niobium monocarbide (P63/mmc)
functional: DFT (PBE)
lattice parameter a: 3.118 Å
c-axis length: 5.346 Å

CoPd (P-6m2)
functional: DFT (PBEsol)
lattice parameter a: 2.658 Å
c-axis length: 4.193 Å
calculated density: 10.70 g/cc
average nearest-neighbor distance: 2.598 Å
separation of the closest pair of atoms: 2.598 Å

Sc3InN4 (C2/m)
functional: DFT (r2SCAN)
lattice parameter a: 21.09 Å
unit-cell parameter b: 3.220 Å
c-axis length: 5.576 Å

cubic LAO
functional: DFT (r2SCAN)
lattice parameter a: 3.784 Å
calculated density: 6.557 g/cc
average nearest-neighbor distance: 2.049 Å
average bond length from La to its 12 closest atoms: 2.675 Å
observed: a = 3.791 Å (cubic perovskite); LaAlO3 (perovskite, R-3c): density = 6.532 g/cm³ (from unit-cell volume)

lead bromide iodide, 2D sheet
functional: DFT (LDA)
lattice parameter a: 4.360 Å
average nearest-neighbor distance: 3.050 Å
thickness between the outermost atoms: 3.866 Å
average bond length from I to its 3 closest atoms: 3.176 Å
average bond length from Br to its 3 closest atoms: 2.993 Å

In3Al3P2Sb4 (P3m1), substitutional N impurity at the P site (next to 4 In), 1 in 6
functional: DFT (PBE)
lattice parameter a: 4.337 Å
c-axis length: 21.45 Å
mean distance between the dopant and its 4 nearest neighbours: 2.298 Å
volumetric strain based on volume per atom: -2.489 %

FeNi2 (I4/mmm), substitutional Mn impurity at the Fe site, 1 in 9
functional: DFT (PBEsol)
lattice parameter a: 2.477 Å
c-axis length: 10.44 Å
mean distance between the dopant and its 12 nearest neighbours: 2.482 Å
volumetric strain based on volume per atom: 0.318 %

GaAl5PAs5 (P3m1)
functional: DFT (PBE)
lattice parameter a: 3.743 Å
c-axis length: 18.23 Å

β-silicon nitride, substitutional Ce impurity at the Si site, 1 in 12
functional: DFT (PBE)
lattice parameter a: 7.855 Å
c-axis length: 2.995 Å
mean distance between the dopant and its 4 nearest neighbours: 2.131 Å
volumetric strain based on volume per atom: 6.676 %

SiS2-type beryllium bromide
functional: PBE+D3(BJ)
lattice parameter a: 5.521 Å
unit-cell parameter b: 10.45 Å
c-axis length: 5.502 Å
observed: a = 5.569, b = 10.405, c = 5.543 Å (diffraction, on the paper's own axes)

YPtCd (I4mm)
functional: DFT (PBEsol)
lattice parameter a: 3.654 Å
c-axis length: 9.179 Å

Si2CGe (Cm), substitutional Sb impurity at the Ge site (site 3 of 4), 1 in 8
functional: DFT (PBE)
lattice parameter a: 13.37 Å
unit-cell parameter b: 3.489 Å
c-axis length: 12.09 Å
mean distance between the dopant and its 4 nearest neighbours: 2.519 Å
volumetric strain based on volume per atom: 1.714 %

K4ZnP2 (R-3m), Se substituting for P, 1 in 8
functional: DFT (PBEsol)
lattice parameter a: 5.604 Å
c-axis length: 26.17 Å
average distance from the dopant site to its nearest neighbor: 2.335 Å
volumetric strain based on volume per atom: 1.775 %

HfTiSi2 (Pmc21)
functional: DFT (PBEsol)
lattice parameter a: 3.689 Å
unit-cell parameter b: 5.098 Å
c-axis length: 6.676 Å
calculated density: 7.473 g/cc
average nearest-neighbor distance: 2.517 Å
separation of the closest pair of atoms: 2.414 Å

YSc2N3 (P-3m1)
functional: DFT (LDA)
lattice parameter a: 3.230 Å
c-axis length: 7.914 Å
calculated density: 5.127 g/cc
average nearest-neighbor distance: 2.269 Å
separation of the closest pair of atoms: 2.251 Å

gallium(II) selenide (P63/mmc)
functional: DFT (PBE)
lattice parameter a: 3.836 Å
c-axis length: 6.767 Å
calculated density: 5.726 g/cc
average nearest-neighbor distance: 2.787 Å
separation of the closest pair of atoms: 2.787 Å
observed: GaSe (phase not stated): density = 5.03 g/cm³ (298 K)